First-principles data

| formula | symmetry | case | expt. | functional | remark | result |
|---|---|---|---|---|---|---|
| PtSnS<sub>2</sub>Se<sub>2</sub> | - | two-dimensional crystal, +1.2% biaxial strain in its plane | - | RPBE | doubtful: it includes the strain energy of another functional's geometry | E<sub>strained</sub> − E<sub>unstrained</sub> -1.405 meV/atom |
| ordered In<sub>0.75</sub>Ga<sub>0.25</sub>Te | No. 121 | - | - | LDA | - | ΔE<sub>f</sub> -0.25 eV/atom |
| CuBaP | No. 194 | +0.5% uniaxial strain along [0001] | - | r²SCAN | - | DOS within ~0.2 eV of E<sub>F</sub> 0.176 states/eV per atom |
| MoVN<sub>2</sub> | No. 166 | - | - | PBE | doubtful | cell volume per atom 9.5 A^3/atom |
| 1T-PtSe2 | P-3m1 | - | - | PBE+D3(BJ) | - | ΔE<sub>f</sub> -0.37 eV/atom |
| fluorite-type cobalt disilicide | - | -3% biaxial strain in the (001) plane | unstrained CoSi2 (Fm-3m): volume = 12.87 Å³/atom (diffraction) | GFN1-xTB (tight binding) | - | cell volume per atom 13.5 A^3/atom |
| vanadium(IV) oxide (VO<sub>2</sub>) | No. 141 | - | VO2 (monoclinic, P21/c): density = 4.65 g/cm³ (X-ray density) | PBE | - | density 4.180 g/cc; ⟨d<sub>NN</sub>⟩ 1.923 Å; cell parameter a 3.764 Å; c 9.301 Å; minimum nearest-neighbour distance for V 1.923 Å |
| Zn<sub>5</sub>CdS<sub>3</sub>Se<sub>3</sub> | No. 8 | -1.5% biaxial strain in the (001) plane | - | PBEsol | - | direction-averaged hole mass m<sub>h</sub> (harmonic mean) 0.324 m₀; E<sub>strained</sub> − E<sub>unstrained</sub> 3.374 meV/atom; ⟨σ<sub>∥</sub>⟩ (tension positive) -1.558 GPa |
| CuAu-ordered GaP<sub>0.5</sub>As<sub>0.5</sub> | - | - | - | GFN1-xTB (tight binding) | - | cell volume per atom 23.2 A^3/atom |
| Sr2HfNbO6 | P4/mmm | at 3 GPa | - | PBEsol | - | DOS within ~0.2 eV of E<sub>F</sub> 0.208 states/eV per atom |
| ordered Sc<sub>0.5</sub>In<sub>0.5</sub>N | No. 123 | +2.4% uniaxial strain along [110] | - | HSE06 | - | calculated energy gap 1.27 eV |
| W2SSe3 | Pmn21 | - | - | PBE+D3(BJ) | - | cell parameter a 3.248 Å; b-axis length 5.622 Å; c 12.66 Å; density 9.145 g/cc; ⟨d<sub>NN</sub>⟩ 2.471 Å; shortest W–neighbor distance in the first coordination shell 2.406 Å |
| NbVN2 | P-6 | -1.5% biaxial strain in the (0001) plane | - | revPBE | - | DOS within ~0.4 eV of E<sub>F</sub> 0.154 states/eV per atom |
| HfTi<sub>4</sub>CN<sub>4</sub> | No. 160 | -0.75% biaxial strain in the (0001) plane | - | LDA | - | cell parameter a 2.994 Å; c 37.00 Å; density 7.599 g/cc; ⟨d<sub>NN</sub>⟩ 2.113 Å; shortest C–neighbor distance in the first coordination shell 2.104 Å; longest C–X distance (X = first-shell neighbor) 2.108 Å |
| AuCa<sub>6</sub>SiN<sub>2</sub> | No. 225 | on the lattice of Ca6SiGeN2 | - | PBEsol | - | Poisson's ratio (Hill) 0.229; polycrystalline P-wave velocity 5.534 km s⁻¹; aggregate shear-wave velocity V<sub>S</sub> 3.280 km s⁻¹; Debye temperature (elastic) 389.4 K |
| ordered Mg<sub>0.2</sub>Cd<sub>0.8</sub>Se | No. 119 | +1% uniaxial strain along [110] | - | PBEsol | - | E<sub>strained</sub> − E<sub>unstrained</sub> 0.187 meV/atom; σ<sub>uniaxial</sub> (tensile > 0) 0.258 GPa |